Simulation summary

Calculations on monoclinic SnGe<sub>3</sub>Se<sub>4</sub> (#6) (+3.38% shear strain between [010] and [001]) with LDA yield a calculated min. direct gap of 0.743 eV. With LDA, we obtain for CaSrSn2O6 (P4/mmm) a volume per atom of 12.8 Å3/atom. Calculations on tetragonal SnHfSi<sub>2</sub>O<sub>8</sub> (#119) (-0.5% uniaxial strain along [001]) with PBEsol yield a ⟨ε<sub>⊥</sub>⟩ of 0.162 %. Calculations on TiWNi2 (P4/mmm) with MACE-MPA-0 (machine-learned potential) yield a B<sub>0</sub> of 197 GPa. Calculations on monoclinic GaInN<sub>2</sub> (#8) with r2SCAN yield an E<sub>form</sub> of -0.32 eV atom⁻¹. With rSCAN, we obtain for tetragonal MnCuSb (#119) (+2% biaxial strain in the (001) plane) a magnetic moment of 0.00 Bohr magnetons per atom. Calculations on trigonal Al<sub>2</sub>LuYO<sub>6</sub> (#164) (-1% biaxial strain in the (10-10) plane) with PBEsol yield a directional harmonic mean hole mass ⟨1/m<sub>h</sub>*⟩⁻¹ of 1.210 m₀, a strain energy of 2.270 meV/atom and an average in-plane stress (σ<sub>xx</sub> + σ<sub>yy</sub>)/2 (tensile > 0) of -2.971 GPa. With PBE+D3(BJ), we obtain for monoclinic W<sub>2</sub>S<sub>3</sub>Se (#8) (at 3 GPa) (remark: doubtful) a CBM effective mass of 0.46 m₀. Calculations on Hf2ZrTiO8 (C222) (+1.5% biaxial strain in the (001) plane) with PBEsol yield a volume per atom of 13.5 Å3/atom. Calculations on trigonal Mo<sub>2</sub>W<sub>2</sub>Se<sub>3</sub>Te<sub>5</sub> (#156) (+1% uniaxial strain along [0001]) with rev-vdW-DF2 yield a CBM effective mass of 0.46 m₀. With r2SCAN, we obtain for monoclinic AlScGa<sub>4</sub>N<sub>6</sub> (#8) (-2.4% uniaxial strain along [001]) a longest Al bond length in the first coordination shell of 1.926 Å and a ⟨ε<sub>⊥</sub>⟩ of 0.717 %. Calculations on tetragonal WAlGaO<sub>6</sub> (#113) with SCAN yield a directional harmonic mean hole mass ⟨1/m<sub>h</sub>*⟩⁻¹ of 1.716 m₀. With LDA, we obtain for orthorhombic aluminum tantalate (#60) a calculated min. direct gap of 3.141 eV. Calculations on L12 TaIr3 (Pm-3m) with PBE yield a DOS within ~0.2 eV of E<sub>F</sub> of 0.373 states/eV per atom, an average electron speed at the Fermi level of 5.906 10⁵ m/s, a G<sub>Hill</sub> of 207.9 GPa, a Hill-averaged Young's modulus of 514.6 GPa, a C<sub>11</sub> of 533.5 GPa and a C<sub>12</sub> of 223.5 GPa. With WC, we obtain for orthorhombic NbVO<sub>4</sub> (#65) an E<sub>form</sub> of -2.64 eV atom⁻¹. With HSE06, we obtain for CsRbGe2Cl6 (Pm) (+1.6% uniaxial strain along [100], other dimensions held) a calculated min. direct gap of 4.712 eV. Calculations on rhombohedral YAgS<sub>2</sub> (#166) with HSE06@PBE yield a calculated band gap E<sub>g</sub> of 3.10 eV. Calculations on zinc-blende aluminum nitride (+1.5% biaxial strain in the (111) plane) with PET-MAD-S 1.6 (machine-learned potential) yield a strain energy of 6.866 meV/atom and an average in-plane stress (σ<sub>xx</sub> + σ<sub>yy</sub>)/2 (tensile > 0) of 6.915 GPa. Calculations on monoclinic Li<sub>3</sub>NaH<sub>8</sub>N<sub>4</sub> (#5) (at 1.5 GPa) with HSE06 yield a calculated band gap E<sub>g</sub> of 4.42 eV. With PBE, we obtain for tetragonal In<sub>2</sub>GaNAs<sub>2</sub> (#119) an E<sub>form</sub> of -0.03 eV atom⁻¹. With PBEsol, we obtain for hexagonal Co<sub>3</sub>Ti<sub>3</sub>Ge<sub>2</sub>Si (#189) (-4.5% biaxial strain in the (0001) plane) a magnetic moment of 0.00 Bohr magnetons per atom. With PBEsol0, we obtain for monoclinic BiSb<sub>3</sub>Te<sub>6</sub> (#6) a calculated min. direct gap of 0.782 eV. When BiSb3Te6 (alloy, R-3m) is measured, the band gap is 0.17 eV (FTIR absorption edge). Calculations on Ge3S2Se (P-3m1) with MACE-MPA-0 (machine-learned potential) yield a B<sub>0</sub> of 67 GPa. With r2SCAN, we obtain for hexagonal titanium (#191) (+3% biaxial strain in the (10-10) plane, other dimensions held) a DOS within ~0.2 eV of E<sub>F</sub> of 0.851 states/eV per atom, a strain energy of 26.44 meV/atom and an average in-plane stress (σ<sub>xx</sub> + σ<sub>yy</sub>)/2 (tensile > 0) of 7.736 GPa.